First-principles data

1. orthorhombic distrontium silicide: HSE06@PBE theoretical band gap 0.86 eV
2. ZrSnS<sub>4</sub> (P2/m, #10): PBEsol theoretical band gap 0.00 eV
3. MoSSe (Pnma, #62): r2SCAN+D3(BJ) theoretical band gap 1.01 eV [experiment: MoSSe (P3m1): optical gap 1.68 eV (film, 1 layer, photoluminescence)]
4. (0001)-oriented beta-trisilicon tetranitride surface, film thickness 7.3 Å: r2SCAN theoretical band gap 2.36 eV [experiment: bulk Si3N4 (amorphous): band gap 5.0 eV (298 K)]
5. (100)-oriented CaCdF<sub>4</sub> surface (C2/m, #12), film thickness 18.7 Å: PBEsol+D3 theoretical band gap 4.35 eV
6. caesium hexafluorozirconate (Cs<sub>2</sub>ZrF<sub>6</sub>) (P-3m1, #164): LDA theoretical band gap 7.14 eV
7. ordered YSc<sub>0.5</sub>Al<sub>0.5</sub>N<sub>2</sub> (Cm, #8): PBE theoretical band gap 0.29 eV
8. ordered Mg<sub>0.5</sub>Cd<sub>0.5</sub>S (P3m1, #156): r2SCAN+rVV10 theoretical band gap 2.47 eV